compound  space group  system  functional  theoretical largest energy gap near the Fermi level [eV]  theoretical gap between the highest occupied and lowest unoccupied levels [eV]  lab value
yttrium scandium aluminum nitride YScAlN3  P3m1  point defect Y_Sc^0, 24-atom cell  GGA-PBE  0.351  0.351  -
InAl4N5  R-3m  -  r²SCAN  3.582  3.582  Al0.8In0.2N (alloy, P63mc): band gap 4.24 eV (film, along c, 300 K, spectroscopic ellipsometry)
WMoTeSe3  P1  -  r2SCAN+rVV10  0.941  0.941  -
magnesium monoxide (MgO)  Fm-3m  point defect F_O, 25% F  GGA-PBEsol  2.775  0.000  undoped MgO (cubic, Fm-3m): band gap 7.5 eV